Calculated properties

intermetallic MgSc (space group R-3m) by WC => calculated Eg 0.00 eV
KHgCl3 (potassium mercury chloride) (space group Pm-3m), P = 1 GPa by RPBE => calculated Eg 0.00 eV
Sr2TiSnO6 (space group Fm-3m), on the lattice of Ba2TiSnO6 by DFT-LDA => calculated Eg 3.09 eV
intermetallic TiCo2Pd (space group P4mm) by DFT (PBE) => calculated Eg 0.00 eV
BAl5N5P (space group P3m1), ε = +2.4% along [0001], all other strain components zero by HSE06@PBE => calculated Eg 2.12 eV
Hf4ZrSe10 (hafnium zirconium selenide) (space group P-3m1), biaxially strained by +2.4% in the (0001) plane, cell otherwise fixed by PBE+D3(BJ) => calculated Eg 0.31 eV
HgMnTe2 (mercury manganese telluride) (space group P-3m1), in the unit cell of CdMnTe2 by WC => calculated Eg 0.00 eV
GaAlO3 (space group R-3), +1.2% uniaxial strain along [0001] by DFT (PBE) => calculated Eg 3.69 eV; vs experimental value: GaAlO3 (alloy, R-3c): band gap = 6.45 eV (film, XPS energy-loss onset)
PbCdS2 (lead cadmium sulfide) (space group R-3m) by WC => calculated Eg 0.70 eV
aluminium nitride (AlN) (space group P6_3/mmc), atoms initially in the NiAs-type arrangement by GW (G0W0@PBE) => calculated Eg 6.26 eV; vs experimental value: AlN (adamantine, P63mc): band gap = 6.2 eV (300 K)
W2S3Se (space group R3m) by DFT (r2SCAN) => calculated Eg 0.95 eV
CoNi3Cu8 (space group Pm-3m), -3.6% biaxial strain in the (110) plane by DFT (PBE) => calculated Eg 0.00 eV
calcium sulphide (CaS) (space group Fm-3m), in the unit cell of SrS by GW (G0W0@PBE) => calculated Eg 4.53 eV; vs experimental value: unstrained CaS (NaCl type, Fm-3m): band gap = 4.43 eV (single crystal, 2 K, indirect, X conduction band to Gamma valence band)
trigonal elemental selenium, biaxially strained by +2% in the (11-20) plane, cell otherwise fixed by PBEsol+D3(BJ) => calculated Eg 0.26 eV; vs experimental value: unstrained Se (gray, helical chains, P3121): band gap = 1.84 eV
beta-magnesium sulphate by HSE06@PBE => calculated Eg 7.79 eV
L12 Cu3Pt, in the unit cell of PtNi3 by DFT (PBE) => calculated Eg 0.00 eV; vs experimental value: unstrained Cu3Pt (ordered L1_2, Pm-3m): band gap = 0 eV (metallic, no gap)
TiMg2SiO6 (space group R3), ε = +3% along [0001], all other strain components zero by PBE0 => calculated Eg 5.84 eV
Bi2SbSe3 (space group P3m1) by TPSS => calculated Eg 0.00 eV
intermetallic ReAg (space group Cmmm) by vdW-DF2 => calculated Eg 0.00 eV
CdZn2O3 (space group Cm), +3% uniaxial strain along [100], other dimensions held by DFT (PBEsol) (remark: doubtful: the gap is so narrow that the bands may be crossed or inverted) => calculated Eg 0.12 eV
Ca2CdSnF8 (calcium cadmium tin fluoride) (space group P4mm), in the unit cell of Ca2PbSnF8 by PBE+D3(BJ) => calculated Eg 2.28 eV
nantokite (cuprous chloride) by PBE+D3(BJ) => calculated Eg 0.60 eV; vs experimental value: band gap = 3.4 eV (direct)
CuAlNBr (space group R3m) by vdW-DF-cx => calculated Eg 0.00 eV
Bi2Na2S3Se (space group Imm2), ε = -3.6% along [010], all other strain components zero by HSE06@PBE => calculated Eg 0.86 eV
PtNi3Si4 (platinum nickel silicide) (space group R3), (0001) in-plane biaxial strain of -3% by DFT (PBEsol) => calculated Eg 0.00 eV
InGa3N4 (indium gallium nitride) (space group P3m1), uniaxially strained by -1.6% along [0001] by HSE06@PBE => calculated Eg 1.56 eV; vs experimental value: In0.25Ga0.75N (alloy, wurtzite, P63mc): band gap = 2.71 eV (film, spectroscopic ellipsometry)
SnGa2O4 (tin gallium oxide) (space group Ama2) by PBE0@PBE => calculated Eg 4.79 eV
CuBiSeO (space group P4/nmm), (110) in-plane biaxial strain of -3% by DFT-LDA => calculated Eg 0.21 eV; vs experimental value: unstrained CuBiSeO (ZrSiCuAs type, P4/nmm): band gap = 0.82 eV
Ga2NP (space group P-6m2) by vdW-DF2 (remark: doubtful: it relaxed to a cell whose proportions differ from the given one's by over 8%) => calculated Eg 0.00 eV
PtTe2, sheet by DFT (PBE) => calculated Eg 0.73 eV
As4SeO (space group Pc), P = 4 GPa by rev-vdW-DF2 => calculated Eg 0.00 eV
SnPb3Se3Te (space group Pm) by HSE06@PBE (remark: doubtful: the step to a band edge, which was taken from another method's bands, may not hold here) => calculated Eg 0.45 eV